| crystal | symmetry | case | functional | remark | electron affinity χ [eV] | experiment |
|---|---|---|---|---|---|---|
| zinc-blende ZnS(110) slab | - | film thickness 3.8 Å | HSE06@PBE | - | 2.9 | electron affinity = 3.8 eV ((110) face, photoemission ionisation energy minus band gap) |
| wurtzite MgTe(11-20) slab | - | film thickness 6.9 Å | PBE | - | 3.1 | - |
| In$_{2}$BrCl | - | ultrathin sheet | rSCAN | doubtful | 2.5 | - |
| α-cristobalite SiO$_{2}$(001) slab | P4$_{3}$2$_{1}$2 | film thickness 5.2 Å | PBE+D3 | - | 4.2 | SiO2 (phase not stated): electron affinity = 0.9 eV |
| SnGe4Si | P3m1 | (11-20) surface, 4.1 Å film, hydrogen-capped | r2SCAN | - | 3.0 | - |
| InS | - | ultrathin sheet | HSEsol | - | 4.1 | - |
| Sc2CSe | R-3m | (11-20) surface, 3.5 Å film | PBE | - | 2.7 | - |
| AgKSiO$_{3}$(001) slab | C2/c | film thickness 7.5 Å | PBEsol | - | 2.9 | - |
| Hg$_{2}$SeTe(11-20) slab | R3m | film thickness 4.6 Å | PBE | - | 4.1 | - |
| rock-salt AlN(001) slab | - | film thickness 10.1 Å | PBEsol | - | 1.4 | AlN (wurtzite, P63mc): electron affinity = 1.9 eV (298 K) |
| Mg$_{3}$HgS$_{2}$Se$_{2}$(11-20) slab | P3m1 | film thickness 6.2 Å | r2SCAN | - | 3.7 | - |
| rock-salt MgSe | Fm-3m | (110) surface, 9.7 Å film | PBEsol | - | 4.3 | - |
| GaPO$_{4}$(100) slab | I-4 | film thickness 7.4 Å | PBEsol | - | 5.4 | - |
| 1T-SnSe$_{2}$ | P-3m1 | ultrathin sheet, 3-layer-thick film | PBE+D3(BJ) | - | 5.3 | SnSe2 (P-3m1): electron affinity = 5.18 eV (n-type) |
| 1T-PtSe$_{2}$ | P-3m1 | ultrathin sheet, 1 layer thick | PBE | - | 4.2 | - |
| HfSn2S6 | R-3 | sheet, 1 layer | PBE | - | 5.9 | - |
| Al$_{2}$InP$_{3}$(11-20) slab | P3m1 | film thickness 4.0 Å | PBE | - | 3.6 | - |
| GaAl$_{2}$P$_{2}$As(11-20) slab | P3m1 | film thickness 7.8 Å | r2SCAN | - | 4.2 | - |
| ZnTlGaO4 | R3m | (11-20) surface, 8.5 Å film | PBEsol | - | 5.4 | - |
| Bi$_{2}$OSe$_{2}$(100) slab | P4/nmm | film thickness 4.0 Å | PBEsol | - | 4.5 | - |
| SiC(100) slab | C2/m | film thickness 14.9 Å | HSE06 | - | 3.2 | SiC (4H, P63mc): electron affinity = 3.1 eV |
| beta-Ga$_{2}$O$_{3}$(100) slab | - | film thickness 17.9 Å | PBE0@PBE | - | 4.0 | electron affinity = 4 eV (single crystal, (100) face, photoemission spectroscopy) |
| anatase TiO2 | I41/amd | (110) surface, 6.7 Å film | PBE | - | 4.3 | TiO2 (anatase, I41/amd): electron affinity = 3.9 eV |
| B3 AlSb(110) slab | - | film thickness 11.0 Å | HSE06@PBE | - | 4.0 | electron affinity = 3.6 eV ((110) face, photoelectric threshold minus the band gap) |